Compound	Space group	Case	Method	Remark	Result	measured
HfAgGe2 (101)	P4/nmm	t_film = 7.1 Å	r2SCAN	-	average nearest-neighbor distance 2.651 Å; separation of the film's two opposite outermost atomic planes 6.437 Å; minimum interatomic distance 2.607 Å	-
WNi2	P6/mmm	-	BEEF-vdW	-	elastic-constant Debye temperature TD 387.2 K	-
CoAg3Cu2 (11-20)	P3m1	t_film = 4.1 Å	HSE06	doubtful	N(E) within ~0.2 eV of EF 0.243 states/eV per atom	-
Cu2MnZrS4	Fmm2	neutral H interstitial, 32-atom cell	HISS	-	computed largest energy gap near the Fermi level 1.570 eV; computed HOMO-LUMO gap 1.570 eV; total magnetic moment per cell 1 Bohr magnetons; maximum spin magnetic moment on a single atom 4.363 Bohr magnetons	-
Fe5Pt5Pd2 (100)	C2/m	t_film = 18.1 Å	r2SCAN	-	work function Φ 4.69 eV	-
PrY3Cu8P8	I4mm	-	PET-OMat-S (machine-learned potential)	-	polycrystalline transverse sound velocity 2.345 km/s; elastic-constant Debye temperature TD 312.2 K	-
Rb2AgTaS4 (010)	Fddd	t_film = 16.9 Å	PBEsol	-	surface formation energy 0.22 J m⁻²	-
YCo2Zn	R3m	neutral native Zn interstitial, vs. pure elements, 32 atoms/cell	SevenNet-l3i5 (machine-learned potential)	-	E_form 0.78 eV	-
ordered LaSe0.8S0.2	I4/mmm	-	r2SCAN	-	E_form -2.29 eV per atom	-
Zr5Ge3	Fmmm	-	GAM	-	N(E) within ~0.4 eV of EF 0.894 states/eV per atom	-
Fe13Ir3	P4/mmm	-	r2SCAN	-	compression modulus 206 GPa	-
YScPd	Pnma	Au on the Pd site, 1 in every 8 substituted	HSE06	-	ΔE_sub 0.09 eV	-
MoAl	Fd-3m	-	PBEsol	doubtful	mean Fermi speed 4.558 10⁵ m/s	-
Sc2CrPt9	P4/mmm	Mn on the Sc site, 1 in every 4 substituted	PBEsol	-	ΔE_sub 3.01 eV	-
Ba4SrB3N6	Im-3m	-	WC	-	N(E) within ~0.4 eV of EF 0.466 states/eV per atom	-
Ra2Bi3SbO12	C2	-	PBEsol	doubtful: the cell isn't fully relaxed	electron effective mass m* 0.40 m_e	-
ZrNbTa2Ge2	P4mm	-	PBEsol	-	average volume per atom 17.6 Å³/atom	-
BiSbTe3	Pmn21	-	HISS	doubtful	electron effective mass m* 0.22 m_e	-
NaCl-type SrS	-	-	r2SCAN	-	compression modulus 52 GPa	bulk modulus = 58 GPa (powder)
Ti5Si	Cmmm	Mn on the Ti site (site 1 of 3), 1 in every 30 substituted	LDA	doubtful: it includes the strain energy of another functional's geometry	ΔE_sub 0.21 eV	-
NiAl2	Immm	-	WC	-	N(E) within ~0.2 eV of EF 0.272 states/eV per atom; mean Fermi speed 7.537 10⁵ m/s	-
In4Al4As5Sb3	Cm	-	HSE06	doubtful: it includes the strain energy of another functional's geometry	E_form -0.37 eV per atom	-
Hf3Cu2Al7	C2/m	Ag substituting for Cu, 1 in 6	PBEsol	-	N(E) within ~0.4 eV of EF 0.360 states/eV per atom	-
Cs2ReFBr5	I4mm	(100) surface, 7.5 Å film	HSE06	not the ground state	E_vac − E_CBM 3.74 eV	-
Mg2Pb2SnS5 (11-20)	R-3m	t_film = 7.9 Å	r2SCAN	-	computed bandgap 1.92 eV	-
AgCuAl2Se4	Amm2	-	TASK	-	electron effective mass m* 0.21 m_e	-
Y3Au2Zn3	-	(010)-oriented film, thickness ≈ 10 Å, indices referred to the ordered cell, Gd substituted for the outermost Y	PBEsol	-	work function Φ 3.16 eV	-
ordered Y4Ge2.5Sn0.5	I-4	As on the Ge site (site 1 of 2), 1 in every 10 substituted	r2SCAN	-	ΔE_sub -1.03 eV	-
Ba5Ga2Sb	Fmmm	Sr on the Ba site (4-fold site), 1 in every 20 substituted	r2SCAN	-	N(E) within ~0.4 eV of EF 0.867 states/eV per atom	-
YPtAg	-	(010)-oriented film, ca. 14 Å thick, in the ordered crystal's own setting	r2SCAN	-	work function Φ 2.61 eV	-
Cs4Fe2O5	C2/c	Zn substituting for Fe, 1 in 8	HSE06	not the ground state	computed HOMO-LUMO gap 1.687 eV; total magnetic moment per cell 34 Bohr magnetons; maximum spin magnetic moment on a single atom 3.863 Bohr magnetons	-
Ti3Ni	Cmcm	-	r2SCAN	-	average volume per atom 15.3 Å³/atom	-